[HSE06] wurtzite magnesium telluride (space group P6_3mc), ε_biax = +3% in the (0001) plane: average volume per atom = 35 Å3/atom; vs observed: unstrained MgTe (P63mc): volume 33.00 Å³/atom (diffraction)
[WC] tetragonal silicon disulfide (space group I-42d): calculated smallest valence-to-conduction band gap at the same k-point = 3.218 eV
[r²SCAN] tetragonal CuAsO4 (space group I-4): lowest zone-center optical phonon frequency (negative if imaginary) = 202.4 cm-1, direction-averaged lattice contribution to the thermal conductivity at 300 K = 12.80 W/(m·K), phonon thermal conductivity κ_ph in the plane normal to c at 300 K = 16.20 W/(m·K), c-axis component of the lattice thermal conductivity tensor at 300 K = 6.000 W/(m·K), average κ_L at 300 K (isotopically pure) = 12.84 W/(m·K)
[QSGW] SiSe2 (space group Ibam), at 4 GPa: calculated smallest valence-to-conduction band gap at the same k-point = 3.405 eV
[PET-MAD-S 1.6 (machine-learned potential)] tetragonal K2TeCl4 (space group I4/mmm): polycrystalline shear modulus in the Voigt-Reuss-Hill approximation = 6.80 GPa, Young's modulus (Voigt–Reuss–Hill average) = 17.51 GPa, elastic modulus C11 = 31.05 GPa, elastic modulus C12 = 9.52 GPa, elastic modulus C13 = 5.79 GPa, elastic modulus C33 = 22.34 GPa
[r²SCAN] tetragonal B2PSb (space group P-4m2): density ρ = 4.940 g/cm3, mean NN distance = 2.074 Å, lattice parameter a = 3.445 Å, lattice constant c = 4.940 Å, avg. NN distance at the Sb site (4 neighbors) = 2.223 Å
[r²SCAN] Mg3AlGaO6 (space group R3m): average volume per atom = 11 Å3/atom
[HSE06] monoclinic Li3BiSe3S (space group Cm): avg. NN distance at the Bi site (4 neighbors) = 2.558 Å
[rigid-ion Morse (force field)] α-PbO2-type tin dioxide (space group Pbcn), shear strain of +1.8% between the [010] and [100] directions: elastic strain energy = 1.635 meV atom⁻¹, tangential stress = 2.437 GPa
[PBEsol] rhombohedral RaPtBr6 (space group R-3m) (remark: without LO-TO splitting): highest-frequency Γ mode without LO–TO splitting = 219 cm-1
[vdW-DF-cx] hexagonal sodium phosphide: average volume per atom = 24 Å3/atom; vs observed: volume 23.32 Å³/atom (165 K, diffraction)
[PBEsol] tetragonal BeZnGe2As4 (space group I-4), uniaxial strain ∥ [110]: -1%: elastic strain energy = 0.799 meV atom⁻¹, tension-positive uniaxial stress = -1.231 GPa
[PBEsol] tetragonal NbMo2 (space group P4/mmm): polycrystalline shear modulus in the Voigt-Reuss-Hill approximation = 100.0 GPa, Young's modulus (Voigt–Reuss–Hill average) = 264.4 GPa, elastic modulus C11 = 437.1 GPa, elastic modulus C12 = 153.9 GPa, elastic modulus C13 = 152.6 GPa, elastic modulus C33 = 430.9 GPa
[PBEsol] monoclinic Ba2Bi2O2Te3 (space group C2/m): bulk modulus B = 36 GPa
[PBEsol] monoclinic MnF2Cl2 (space group P2/c), at 4.5 GPa: max. atomic spin moment m_s = 2.733 μ_B
[r²SCAN] Cs2K3NaH4Cl2 (space group C2): heat of formation = -0.9 eV/atom